ordered GaSb$_{0.4}$As$_{0.6}$ (No. 119) by LDA → volume 24 Å^3/atom
In$_{3}$AsSb$_{2}$ (No. 44) by PET-MAD-S 1.6 (machine-learned potential) → volume 33 Å^3/atom
Ta$_{2}$Nb$_{2}$Mn (No. 69) by HSE06 → volume 16 Å^3/atom
mercury(II) sulfate (No. 31) by HSE06 → volume 13 Å^3/atom; vs expt.: volume 12.65 Å³/atom (diffraction)